Calculated properties

Q: What does r2SCAN+SOC give for the (100) surface of Ag2BaGaSn in No. 129 (11.8 Å film)?
A: The work function Φ is 3.58 eV.

Q: What does HSE06+D3 give for a 2D sheet of ordered W0.25Mo0.75SeTe in No. 8 (3 layers)?
A: The energy of cleavage is 0.43 J/m².

Task: estimate the MACE-MPA-0 (machine-learned potential) result for the Mg_i^{0} defect in La5MgSc2 in No. 107 (32-atom cell, from the pure elements) (remark: doubtful: it relaxed to a cell whose proportions differ from the given one's by over 8%).
Answer: defect formation enthalpy ΔHf 0.96 eV

Q: What does r²SCAN give for Al3InGa2Te6 in Cm?
A: The calculated density is 5.792 g/cm^3, the average nearest-neighbour interatomic distance is 2.875 Å, the a-axis lattice constant is 14.07 Å, the length of lattice vector b is 4.163 Å, the c is 11.92 Å and the β (conventional cell) is 115.3 degrees.

Task: estimate the MACE-MPA-0 (machine-learned potential) result for Al5NbRu6 in No. 71.
Answer: lowest ω_opt(Γ) (< 0 if imaginary) 116.1 1/cm

Task: estimate the LDA result for Ni3Pt in No. 166 (remark: doubtful: it includes the strain energy of another functional's geometry).
Answer: formation energy 0.07 eV/atom

Q: What does r2SCAN+SOC give for the (311) surface of L12 Pt3In in Pm-3m (3.6 Å film) (remark: doubtful: it includes the strain energy of another functional's geometry)?
A: The specific surface energy is 1.59 J/m².

Task: estimate the r2SCAN+SOC result for Ag2S4SnZn in No. 26.
Answer: atomic volume 23.1 Å³/atom

Q: What does GGA-PBEsol give for Cl3MnNa in No. 148 (remark: doubtful)?
A: The directional harmonic mean hole mass ⟨1/mh*⟩⁻¹ is 4.181 m_e.

Task: estimate the GGA-PBEsol result for MgZn3Ag2F10 in Cm.
Answer: Hill shear modulus 20.41 GPa, modulus of elasticity (Hill average) 56.06 GPa, highest Γ-point phonon frequency of the simulation cell 475.1 1/cm, mixing enthalpy with respect to Cmcm Mg2AgF5 and Cmcm Zn2AgF5 0.248 meV/atom, ν (Hill average) 0.373 and vL (polycrystal) 4.464 km s⁻¹

Task: estimate the GAM result for the Se_Te defect in Hf3Te in No. 1 (1 in 8).
Answer: N(E) within ~0.4 eV of EF 0.653 states/eV per atom

Q: What does GGA-PBEsol give for the Fe_Pd defect in AlCuPd2 in No. 139 (25% Fe)?
A: The N(E) within ~0.4 eV of EF is 0.554 states/eV per atom, the spin polarization around the Fermi energy is -50.54 %, the total magnetization of the cell is 2.052 μ_B and the largest local spin magnetic moment μ_spin is 2.226 μ_B.

Task: estimate the HSE result for the (10-10) surface of Ga3Ge2Mg3Pt in No. 189 (11.7 Å film).
Answer: work function Φ 3.79 eV

Q: What does r²SCAN give for the (11-20) surface of Ga4AlN2P3 in R3m (3.6 Å film)?
A: The specific surface energy is 0.45 J/m².

Q: What does r2SCAN+rVV10 give for a 2D sheet of BiGeSbTe4 in No. 12 (2 layers)?
A: The ionization potential is 4.86 eV.

Q: What does rVV10 give for the As_Sb defect in Pd3Sb4U3 in No. 220 (1 in 16)?
A: The calculated highest occupied to lowest unoccupied eigenvalue gap is 0.045 eV.

Q: What does r²SCAN give for the Ag_Zr^{0} defect in Ag3S4Zr in No. 215 (32-atom cell) (remark: doubtful: the average over energy may be far from the value at the Fermi level itself, and can even change the other way)?
A: The N(E) within ~0.4 eV of EF is 0.681 states/eV per atom.

Task: estimate the r²SCAN result for the (110) surface of rock-salt ScSe in No. 225 (15.3 Å film).
Answer: work function Φ 3.07 eV

Q: What does HSE give for Al4Ni5Zr in No. 123?
A: The N(E) within ~0.2 eV of EF is 0.452 states/eV per atom.

Task: estimate the HSE result for the Ti_La defect in FeLa2LiO6 in No. 148 (1 in 8) (remark: not the ground state).
Answer: calculated widest gap in the density of states around EF 2.164 eV, calculated highest occupied to lowest unoccupied eigenvalue gap 2.164 eV, total magnetization of the cell 11 μ_B and largest local spin magnetic moment μ_spin 2.703 μ_B

Task: estimate the r²SCAN result for N substituting for C (next to 3 Nb and 1 Si) in TaNb2SiC4 in P3m1 (1 in 16).
Answer: a-axis lattice constant 3.291 Å, c 11.21 Å, average of the 4 shortest interatomic distances from the doping site 2.020 Å and lattice volume change on a per-atom basis -0.521 %

Task: estimate the r²SCAN result for the Ru_Ta defect in Ba2BiO6Ta in No. 148 (1 in 4).
Answer: substitution energy 7.23 eV

Task: estimate the HSE result for Mo3Nb in No. 225.
Answer: N(E) within ~0.4 eV of EF 0.422 states/eV per atom

Task: estimate the r2SCAN+SOC result for the (110) surface of Ag5Mg4Zr in No. 123 (6.8 Å film) (remark: doubtful).
Answer: N(E) within ~0.2 eV of EF 0.480 states/eV per atom

Task: estimate the LDA result for Ag3Ca4Ge in No. 166.
Answer: N(E) within ~0.4 eV of EF 0.445 states/eV per atom

Task: estimate the SOGGA11 result for the O_i^{0} defect in SeTe7V3W in No. 8 (36-atom cell) (remark: doubtful).
Answer: N(E) within ~0.4 eV of EF 0.532 states/eV per atom, spin polarization around the Fermi energy -2.32 %, total magnetization of the cell 2.013 μ_B and largest local spin magnetic moment μ_spin 0.824 μ_B

Q: What does r2SCAN+rVV10 give for ZrMnGe in I4/mmm?
A: The calculated band gap is 0.00 eV.

Q: What does BEEF-vdW give for the (10-10) surface of Al3AuGe2Y3 in No. 189 (18.1 Å film)?
A: The calculated band gap is 0.00 eV.

Task: estimate the HISS result for the (100) surface of MoP2 in No. 36 (7.8 Å film).
Answer: calculated band gap 0.00 eV
As measured, bulk MoP2 (orthorhombic Cmc21) has a band gap of 0 eV (metallic, no gap).

Task: estimate the LDA result for SiSe2 in P21/c.
Answer: calculated widest gap in the density of states around EF 2.133 eV and calculated highest occupied to lowest unoccupied eigenvalue gap 2.133 eV
Experiment gives SiSe2 (phase not stated) a band gap of 2.4 eV.

Q: What does GGA-PBEsol give for the (001) surface of Sc2Se3 in Fddd (5.7 Å film)?
A: The electron affinity χ is 4.01 eV.

Q: What does r²SCAN give for the Ni_P^{0} defect in BaNiP2Ti in No. 119 (25-atom cell, from the pure elements)?
A: The defect formation enthalpy ΔHf is 3.65 eV.